crystal & space group & method & remark & formation energy from the elements [eV atom⁻¹] & experiment \\
\hline
Gd$_5$Ge$_2$Si & No. 63 & PBE+U & - & -0.7 & - \\
Ga$_2$In$_2$SSe$_3$ & No. 156 & PET-OMat-S (machine-learned potential) & doubtful: it includes the strain energy of another functional's geometry & -0.5 & - \\
PtIrW$_6$ & No. 123 & BLYP & - & 0.0 & - \\
KTO & No. 63 & PW91 & - & -2.6 & KTaO3 (perovskite, Pm-3m): formation enthalpy -1408 kJ/mol (powder, calorimetry) \\